First-principles data

Compound  Symmetry  Case  Functional  Remark  Result  lab value
(10-10)-oriented MgCaS2 surface  R-3m, No. 166  film 6.7 angstroms in thickness  PBE+D3  -  electron affinity 3.25 eV  -
NbWS3Se  C2/m  -  SevenNet-l3i5 (machine-learned potential)  doubtful: it includes the strain energy of another functional's geometry  heat of formation -0.83 eV atom⁻¹  -
SnTaTe4  P2/m, No. 10  atomically thin sheet, 1L nanosheet  rVV10  -  computed energy band gap 0.00 eV  -
(001)-oriented AuPd surface  P2/m, No. 10  film 4.6 angstroms in thickness  PBE  -  work function Φ 5.44 eV  -
Ag2ZrBaSb4  P4mm, No. 99  scandium on the zirconium site, on 1 of 4 sublattice sites  LDA  doubtful  electronic DOS in a window of about ±0.4 eV centered on the Fermi energy 0.396 states/eV per atom  -
(001)-oriented Ni2PAsS2 surface  P2_1, No. 4  film 11.3 angstroms in thickness  PBE  -  electronic DOS in a window of about ±0.2 eV centered on the Fermi energy 0.496 states/eV per atom  -
NbMoS4  Pmma  -  PBE+D3(BJ)  -  electronic DOS in a window of about ±0.4 eV centered on the Fermi energy 0.452 states/eV per atom  -
TiSiC2  R3m, No. 160  neutral titanium vacancy, supercell of 28 atoms  r2SCAN  -  computed largest E_g near the Fermi energy 0.491 eV; computed gap between the highest occupied and lowest unoccupied levels 0.000 eV  -
D022 Al3Zr  -  mercury on the aluminum site (site 2 of 2), on 1 of 27 sublattice sites  r2SCAN  doubtful: it includes the strain energy of another functional's geometry  substitution energy 1.04 eV  -
4H-GaSe  -  silicon on the gallium site (site 1 of 4), doped with 12.5% silicon  rev-vdW-DF2  -  a-axis lattice constant 3.819 Å; c 31.65 Å; ⟨d_NN⟩ (dopant site, 4-fold coordination) 2.419 Å; change in average atomic volume 0.090 %  -
W3Mo2  Fmmm  (010) surface, 9.0 Å film  r2SCAN  -  work function Φ 4.82 eV  -
Mg3P2  P-3m1  (11-20) surface, 12.4 Å film  PBE0@PBE  -  computed energy band gap 2.27 eV  bulk Mg3P2 (Ia-3): band gap = 1.6 eV (approximate value)
monoclinic HfO2  P21/c  -  PBE0  -  computed largest E_g near the Fermi energy 6.437 eV; computed gap between the highest occupied and lowest unoccupied levels 6.437 eV  band gap = 6.0 eV (monoclinic, approximate)
(010)-oriented ScGe surface  Cmcm, No. 63  film 5.1 angstroms in thickness  PBE  -  computed energy band gap 0.00 eV  -
(100)-oriented rutile VO2 surface  P4_2/mnm, No. 136  film 6.8 angstroms in thickness  PBEsol  -  electronic DOS in a window of about ±0.2 eV centered on the Fermi energy 0.428 states/eV per atom; spin polarisation near the Fermi level 76.00 %; maximum atom-resolved spin moment 1.443 μ_B  -
Ba3Mn2O8  R-3m  -  PBEsol  -  maximum atom-resolved spin moment 1.573 μ_B  -
HfSiC2  Cmc2_1, No. 36  gallium on the silicon site, (10-10) biaxial strain ε_∥ = +1.5% (ordered-cell indexing), 1 of 8 sublattice sites  PBEsol  -  substitution energy 1.65 eV  -
ordered LaNi4Al0.5Ga0.5  P-6m2, No. 187  -  PET-OMat-S (machine-learned potential)  -  mean atomic volume 15.0 Å3/atom  -
wurtzite HgS  P63mc  (11-20) surface, 10.4 Å film  rSCAN  doubtful: it includes the strain energy of another functional's geometry  specific surface energy 0.17 J m-2  -
orthorhombic RuB2  -  cobalt on the ruthenium site, on 1 of 16 sublattice sites  r2SCAN  -  substitution energy 1.09 eV  -
γ-Si3N4  Fd-3m  neutral Si vacancy (4-fold site), 28-atom cell, Si-rich  PBE  doubtful: the cell, or its vacuum, may be too small for this result  ΔE_f 9.14 eV  -
(001)-oriented MnP-type IrSi surface  Pnma, No. 62  film 12.5 angstroms in thickness  WC  -  work function Φ 4.83 eV  IrSi (Pnma): work function = 5.08 eV (photoemission in UHV)
Cu2Ca3O4Cl2  I4/mmm, No. 139  neutral oxygen vacancy, supercell of 44 atoms  r2SCAN  -  electronic DOS in a window of about ±0.4 eV centered on the Fermi energy 0.123 states/eV per atom  -
(10-10)-oriented MoTaN2 surface  P-3m1, No. 164  film 5.0 angstroms in thickness  PBEsol  doubtful  electronic DOS in a window of about ±0.2 eV centered on the Fermi energy 0.387 states/eV per atom  -
ordered Na0.5Li0.5Ta0.5Nb0.5S3  R3, No. 146  -  PBE  -  m_e* 0.58 m₀  -
(10-10)-oriented HfN surface  P6_3/mmc, No. 194  film 13.6 angstroms in thickness  PBEsol  -  work function Φ 3.79 eV  HfN (Fm-3m): work function = 3.7 eV
Ca2SbBr  P-6m2  (11-20) surface, 10.6 Å film  SCAN  -  electron affinity 3.11 eV  -
(100)-oriented α-cristobalite SiO2 surface  -  film 7.6 angstroms in thickness  PBE  -  electron affinity 2.49 eV  SiO2 (amorphous): electron affinity = 0.9 eV (298 K)
ordered Sn0.75Ge0.25C  -  atomically thin sheet  HSE06  doubtful: it includes the strain energy of another functional's geometry  mixing enthalpy ΔH_mix with respect to GeC and SnC in the same 2D structure 36.87 meV per atom  -
C54 TiSi2  Fddd  -  PBEsol  -  computed energy band gap 0.00 eV  band gap = 0 eV (a metal, no gap)
(11-20)-oriented ordered Ge0.75Si0.25 surface  R3m, No. 160  6.0 Å thick hydrogen-passivated film  MS2  doubtful: it includes the strain energy of another functional's geometry  excess energy per unit surface area vs. the bulk and free H2 molecules 0.208 J m-2  -
Li2TaNbO6  R3  neutral Nb-on-Li antisite (site 2 of 2), 40-atom cell  r2SCAN  -  mean radial shift ⟨Δr⟩ of the defect's first neighbours (negative if inward) 0.007 Å; maximum atomic displacement in the host lattice 0.234 Å  -